| Compound | Space group | System | Functional | Calculated electronic band gap [eV] | experiment |
|---|---|---|---|---|---|
| ScAl3N4 | Amm2 | - | DFT-HSE06 | 4.16 | - |
| Sc2BiAsO6 | R3m | - | DSH | 5.90 | - |
| Ba₂InO₃F | P4/nmm, #129 | +2% equibiaxial strain in (001) | GW (G₀W₀@HSE06) | 4.13 | unstrained Ba2InO3F (P4/nmm): band gap = 4.28 eV (powder, diffuse reflectance) |
| thorianite (thorium dioxide) | - | -2.25% [111] uniaxial strain, lateral dimensions fixed | DFT-HSE06 | 6.17 | unstrained ThO2 (fluorite (cubic), Fm-3m): band gap = 5.4 eV (single crystal, spectroscopic ellipsometry) |